[r2SCAN+rVV10] Sn4GeTe4Se [R3m]: V/N = 30.0 Å^3/atom
[r2SCAN+rVV10] Sc₂TaB₆ [P6/mmm, hexagonal]: V/N = 9.5 Å^3/atom
[r2SCAN+rVV10] zinc-blende magnesium telluride, NM calculation: V/N = 33.4 Å^3/atom [expt.: MgTe (P63mc): volume = 32.42 Å³/atom (diffraction)]
[r2SCAN+U] Ca₈La₈Mn₇Fe₈SiO₄₈ [P1, triclinic]: total magnetic moment per atom = 0.76 μB per atom
[r²SCAN] FeZr₇O₁₆ [P1, triclinic]: total magnetic moment per atom = 0.00 μB per atom
[r²SCAN] lacunar spinel GaNb₄S₈: total magnetic moment per atom = 0.00 μB per atom
[r²SCAN] LaGaOS₂ (010) [Pbcm, orthorhombic]: surface energy σ = 0.74 J/m^2
[r²SCAN] wurtzite-derived Zn₃WN₄: heat of formation = -0.41 eV/atom
[r2SCAN+U] iron dititanate [C2/c, monoclinic]: shear elastic modulus = 68 GPa, Young's modulus = 181 GPa
[r2SCAN+rVV10] Sc2Zr [C2/m] (remark: the magnetic order is undecided): maximum magnetic moment on an individual atom = 0.23 μ_B, net magnetization = 0.10 T, absolute spin polarisation at the Fermi level = 29 %, magnetic energy difference ΔE = E_other − EFM (lowest-energy other order) = 1 meV per magnetic atom
[r2SCAN+rVV10] TiGeTe₆ [C2/m, monoclinic]: volumetric mass density = 6.18 g/cm3, energy above the convex hull of competing phases = -13 meV/atom, cohesive energy = 3.34 eV/atom [expt.: TiGeTe6 (monoclinic): density = 6.39 g/cm³ (single crystal, 113 K, X-ray density)]
[r2SCAN, of the electrons alone, at long wavelengths] AgAuSc₂O₄ [P-3m1, trigonal]: birefringence Δn = 0.190, n = 2.451